{"formula": "AlP–GaAs1−xPx (x = 0.5) heterointerface, (110) orientation, at the in-plane lattice constant of Al0.9375Ga0.0625P", "xc": "HSE06 + spin-orbit coupling", "conduction band offset (GaAs0.5P0.5 relative to AlP) [eV]": 0.546, "valence band offset (AlP relative to GaAs0.5P0.5) [eV]": -1.01, "calculated energy gap of AlP [eV]": 2.25, "calculated energy gap of GaAs0.5P0.5 [eV]": 1.79}
{"formula": "La dissolved in Al at 750 K", "xc": "r2SCAN meta-GGA", "grain boundary segregation free energy [eV]": -1.68, "strongest segregation energy [eV]": -2.38, "misfit volume ΔV [Å3]": 27.0}
{"formula": "tetragonal ZrO2(001)/rhombohedral InBO3(10-14)", "xc": "r²SCAN+rVV10", "work of separation [J m-2]": 1.15, "shortest film–substrate distance [angstrom]": 2.11, "dipole-induced potential shift at the interface [eV]": 0.372}
{"formula": "S3 Sr1", "sg": "P-421m, No. 113", "xc": "r2SCAN meta-GGA", "E_form [eV/atom]": -1.19}
{"formula": "C2/m TaSb2(20-1) on Fm-3m Ag(100)", "xc": "r²SCAN+rVV10", "work of separation [J m-2]": 1.57, "shortest film–substrate distance [angstrom]": 2.66, "ΔΦ (TaSb2 relative to Ag) [eV]": 0.587}
{"formula": "TaSi2 on a Ge(111) substrate", "xc": "r²SCAN with HSE06 band edges", "n-type Schottky barrier height [eV]": 0.606, "p-type Schottky barrier height [eV]": 0.0471}
{"formula": "Ba1 O6 Te2", "sg": "Cmcm, No. 63", "experiment": "bulk modulus 88 GPa (synchrotron X-ray diffraction in a diamond-anvil cell)", "xc": "r2SCAN meta-GGA", "bulk modulus [GPa]": 87}
{"formula": "orthorhombic SnS(100) grown on orthorhombic InS(010)", "xc": "r²SCAN+rVV10 with HSE06 band edges", "valence band offset (SnS relative to InS) [eV]": 0.415, "conduction band offset (SnS relative to InS) [eV]": -0.244}